First-principles data

With r²SCAN, we obtain for Hf₂GeSiTe₂(001) surface (P4̄m2) a work function of 4.72 eV. With r²SCAN, we obtain for the (0001) surface of Nd3ON2 (P-3m1) a work function of 4.15 eV. With r²SCAN+rVV10, we obtain for SnBi₂Sb₂(011̄2) surface (R3̄m) a work function of 4.21 eV. Calculations on PbW₄O₁₂(110) surface (Im3̄m) with r²SCAN yield a work function of 4.82 eV. Calculations on TiAl₄(110) surface (I4/m) with r²SCAN yield a work function of 3.94 eV. With r²SCAN, we obtain for the (112) surface of TaW2Si6 (I4/mmm) a work function of 4.17 eV. Calculations on TaSe₂(0001) surface (R3̄m) with r²SCAN+rVV10 yield a work function of 4.83 eV. When TaSe2 (P63/mmc) is measured, the work function is 5.5 eV (film, 4 layers, in-situ ultraviolet photoemission). Calculations on Sc₂HfTiN₄(011̄8) surface (R3̄m) with GGA-PBEsol yield a work function of 2.35 eV.